When the (100) Bi5AlGeO12 surface (C2, No. 5) is calculated with r2SCAN meta-GGA (remark: on (100), nearest to O), the r2SCAN CH$_4$* dissociation barrier is 1.73 eV, the dissociative adsorption barrier of gas-phase CH$_4$ (r2SCAN) is 1.604 eV and the transition-state (TS) energy for CH$_4$ splitting at the r2SCAN level is 1.60 eV.
When CrY$_2$SbO$_7$ (Imma) is calculated with HSE06 hybrid DFT (remark: the magnetic order is undecided), the net spin moment is 0.27 Bohr magnetons per atom. In experiments on CrY2SbO7 (pyrochlore, Cr/Sb disordered, Fd-3m), the saturation moment per atom is 0.2355 μB (powder, in a saturating field, SQUID magnetometry).
We ran GW (G0W0 from r²SCAN) on SrCd2P2 (P-3m1) (start: r²SCAN) and found that its computed electronic band gap is 1.50 eV. As measured, SrCd2P2 (P-3m1) has a band gap of 1.29 eV (a direct gap, at 298 K, by photoluminescence, on a powder).
We ran r2SCAN meta-GGA on the (21-30) facet of gadolinium scandate (GdScO$_3$) (P6$_3$cm) and found that its surface energy γ is 1.20 J/m2.
We ran DFT (PBEsol) on NdTe (Fm-3m) and found that its enthalpy of formation is -1.46 eV/atom. When NdTe (Fm-3m) is measured, the formation enthalpy is -72 kcal/mol (298 K).
When SrIr4In2Ge4 (I-42m) is calculated with r2SCAN meta-GGA, the net spin moment is 0.00 Bohr magnetons per atom.
When Ru$_3$Ta$_2$Pu (P-3m1) is calculated with r2SCAN meta-GGA, the density is 14.28 g cm⁻³, the formation energy with respect to competing phases is 158 meV per atom, the cohesive energy E$_c$ is 6.58 eV/atom and the density of states at the Fermi energy is 0.89 per eV per atom.
We ran r²SCAN+rVV10 on the (1 0 1) Pt$_3$LaAs surface (P4/nmm) and found that its surface energy γ is 1.38 J/m2.